Computed values

Ti7Nb2 (P-6m2), -1.6% uniaxial strain along [0001]; DFT-PBE; a-axis length 4.654 Å; cell parameter along the c axis 8.266 Å; theoretical density 5.579 g/cm3; nearest-neighbor distance averaged over all atoms 2.707 Å; smallest first-neighbour distance of titanium 2.687 Å; first-shell Ti bond distance (max.) 3.024 Å
rhombohedral SnHgSe₂ (R-3m, No. 166); DFT-PBEsol; a-axis length 4.110 Å; cell parameter along the c axis 19.90 Å; theoretical density 8.165 g/cm3; nearest-neighbor distance averaged over all atoms 2.893 Å
monoclinic LiCrS₂ (C2/m, No. 12), (001)-plane biaxial strain: +0.8%; DFT-PBEsol; a-axis length 5.866 Å; unit-cell parameter b 3.470 Å; cell parameter along the c axis 5.929 Å; theoretical density 3.387 g/cm3; nearest-neighbor distance averaged over all atoms 2.425 Å; smallest first-neighbour distance of sulfur 2.384 Å; vs expt.: unstrained LiCrS2 (ordered NiAs type, P-3m1): density 3.26 g/cm³ (X-ray density, X-ray diffraction)
orthorhombic CoSiSb (Pbca, No. 61); DFT-PBE; a-axis length 5.702 Å; unit-cell parameter b 6.332 Å; cell parameter along the c axis 11.30 Å
monoclinic In₅GaP₂Sb₄ (Cm, No. 8); DFT-PBE; a-axis length 23.32 Å; unit-cell parameter b 4.484 Å; cell parameter along the c axis 7.768 Å; theoretical density 5.172 g/cm3; nearest-neighbor distance averaged over all atoms 2.660 Å; lattice angle β of the conventional cell 109.4 degrees
orthorhombic AuCuSn₂ (Imm2, No. 44); DFT-PBEsol; a-axis length 4.272 Å; unit-cell parameter b 10.49 Å; cell parameter along the c axis 7.300 Å; theoretical density 10.11 g/cm3; nearest-neighbor distance averaged over all atoms 2.641 Å; smallest first-neighbour distance of copper 2.473 Å
tetragonal PbTiO3 (P4mm), -1.5% uniaxial strain along [110]; DFT-PBE; a-axis length 3.812 Å; cell parameter along the c axis 4.835 Å; theoretical density 7.162 g/cm3; nearest-neighbor distance averaged over all atoms 1.990 Å; smallest first-neighbour distance of titanium 1.750 Å; first-shell Ti bond distance (max.) 1.750 Å; vs expt.: unstrained PbTiO3 (macedonite, tetragonal perovskite, P4mm): density 7.82 g/cm³; unstrained PbTiO3 (P4mm): a = 3.9, c = 4.151 Å (diffraction)
monoclinic TiSe₂O₆ (P2₁/c, No. 14), (100)-plane biaxial strain: +1.5%; DFT-PBE; a-axis length 4.924 Å; unit-cell parameter b 8.603 Å; cell parameter along the c axis 7.232 Å; theoretical density 3.598 g/cm3; nearest-neighbor distance averaged over all atoms 1.748 Å; smallest first-neighbour distance of titanium 1.955 Å; vs expt.: TiSe2O6 (P21/c): a = 4.741, b = 8.255, c = 6.755 Å (crystal structure determination, on the paper's own axes)